La2MoO6 (I41/acd): theory against experiment

Band gap: calculated: DD-r²SCANH with spin-orbit coupling 4.84 eV; HSE06 hybrid DFT 4.00 eV; r²SCAN+rVV10 2.96 eV; r2SCAN meta-GGA 3.05 eV; r²SCAN+U 3.08 eV; GW (G0W0 from r²SCAN) 4.77 eV; r²SCANh 3.90 eV | measured: 3.65 eV (optical gap, at an unstated temperature, by reflection spectroscopy, on a powder)